DFT results

Compound; Symmetry; Case; Theory; Remark; Result; experimental value
orthorhombic tungsten diphosphide; -; -1% biaxial strain in the (100) plane; CHGNet 0.3.0 (machine-learned potential); -; average volume per atom 14.9 A^3/atom; unstrained WP2 (Cmc21): volume = 14.64 Å³/atom (diffraction)
cubic cadmium stannate; -; -; PBE+D3(BJ); doubtful: it includes the strain energy of another functional's geometry; energy difference ΔE with respect to the Imma phase 83.73 meV/atom; -
NbMo; #65; +0.75% shear strain between [010] and [100]; DFT (LDA); without LO-TO splitting; highest-frequency Γ mode without LO–TO splitting 257 cm⁻¹; -
YGaAl4N6; #8; +3% biaxial strain in the (100) plane; DFT-PBEsol; -; "first-shell Ga bond distance (max.) 2.036 Å; out-of-plane strain ε⊥ for the (100) orientation -2.820 %"; -